When a freestanding sheet of HfTaS2Te2 (No. 10) (layer count 1) is calculated with PBE+D3(BJ), the formation enthalpy is -0.83 eV/atom.
When the (11-20) surface of ordered PbSe0.5Te0.5 (No. 166) (slab thickness = 8.8 Å) is calculated with PBE, the computed lowest direct band-gap energy E_dir is 0.911 eV. In experiments on bulk PbSe0.5Te0.5 (alloy, Fm-3m), the band gap is 0.3 eV (300 K, optical gap).
We ran PBE+D3(BJ) on In2AlGaO6 (R3) (remark: doubtful: it includes the strain energy of another functional's geometry) and found that its mixing energy relative to InGaO3 and InAlO3 in the R32 structure is -1.192 meV atom⁻¹.
When a (11-20) film of GaP (about 8 Å thick, with As for the outermost P) is calculated with PBE, the ionization potential is 5.30 eV.